Simulation summary

Crystal & Symmetry & System & measured & Theory & Remark & Result \\
\hline
ZrNiP & P6_3/mmc, No. 194 & - & - & PBEsol & - & product of resistivity and electron mean free path along the c direction 9.448 10⁻¹⁶ Ω m² \\
ScGe2SbSe5 & Cm, No. 8 & - & - & optPBE-vdW & - & average volume per atom 26 Å³ per atom \\
AgCuAl6 & Fm-3m, No. 225 & - & - & PET-OMAD-S (machine-learned potential) & - & G_VRH 35.02 GPa; Young's modulus E in the Hill approximation 93.70 GPa; C11 147.2 GPa; C12 70.81 GPa; C44 33.06 GPa; Hill-averaged Poisson ratio 0.338 \\
MgScPdIn & F-43m & - & - & HSE06 & - & softest optical mode frequency at q = 0 (negative if unstable) 59.40 1/cm \\
RbLi2Sb & Amm2 & - & - & HSE06 & - & average volume per atom 31 Å³ per atom \\
W & Pm-3n & +2.4% biaxial strain in the (110) plane & unstrained W (β, Pm-3n): band gap = 0 eV (a metal, no gap) & HSE06 & - & theoretical E_gap 0.0 eV \\
hexagonal diamond silicon & - & +1.5% (0001) biaxial strain & unstrained Si (4-layer polytype, P63/mmc): band gap = 1.2 eV (optical transmission) & rMS-RPBEl & - & theoretical E_gap 0.7 eV \\
BaSrAuBi & F-43m & - & - & TM & - & formation energy per atom -0.8 eV/atom \\
Sr8RuRh3 & Pm-3m & - & - & PBEsol & without LO-TO splitting & ω_max(Γ) 149 1/cm \\
Zn2SnSiN4 & Pm, No. 6 & - & - & r²SCAN & doubtful: the gap is so narrow that the bands may be inverted & CBM effective mass 0.14 m_e \\
Ce4Mn4SiGe3 & I4mm, No. 107 & at a pressure of 15 GPa & - & r²SCAN & doubtful: two programs disagree under PBEsol & DOS near EF (about ±0.4 eV) 1.425 states/eV per atom \\
Zr2CuSn & P4/mmm, No. 123 & - & - & LDA & - & formation energy per atom -0.4 eV/atom \\
NaBi2 & Fd-3m, No. 227 & - & - & PBEsol & - & average volume per atom 33 Å³ per atom \\
Mg3ZnSe4 & Amm2, No. 38 & +1% (010) biaxial strain & - & PBEsol & without LO-TO splitting & ω_max(Γ) 304 1/cm \\
Sr2CdPSb & Cmc2_1, No. 36 & - & - & PBEsol & without LO-TO splitting & ω_max(Γ) 236 1/cm \\
Sc3TiCu4 & P4/mmm, No. 123 & - & - & AM05 & - & magnetic moment 0.1 μB per atom \\